formula	space group	experiment	theory	calculated bandgap [eV]
ordered In0.5GaAl0.5O3	Pna2_1	-	DFT (r2SCAN)	3.10
Rb2Ga2Se3	C2/m	-	hybrid DFT (HSE06)	2.01
C6HfNb5	C2/m	-	DFT-PBEsol	0.00
HgIn2Te	R-3m	-	hybrid DFT (HSE06)	0.00
Br5Na2Sb	C2	-	hybrid DFT (HSE06)	2.00
ordered Sr0.125Ca0.875CeReH6	F-43m	-	DFT (r2SCAN)	0.65
AgCr7Mn16O32	P-1	-	hybrid DFT (HSE06)	2.16
Mg2GaPN4	Pmn21	-	hybrid DFT (HSE06)	4.09
ordered In0.5Ga0.5O	R32	-	hybrid DFT (HSE06)	1.41
In31O32Ru	I4mm	-	hybrid DFT (HSE06)	1.22
CuIn3Sb2Te2	Cm	-	r2SCAN+rVV10	0.12
B2C2Mg	Cmce	-	r2SCAN+rVV10	1.27
Ba24O72PoTe15	P3m1	-	hybrid DFT (HSE06)	3.36
BiInSe3	R3m	BiInSe3 (alloy, R-3m): band gap = 0.85 eV (film, optical)	hybrid DFT (HSE06)	1.05
MgZr2N	R-3m	-	DFT (r2SCAN)	0.00
Ag2GeTe4Tl2	Fmm2	-	hybrid DFT (HSE06)	0.71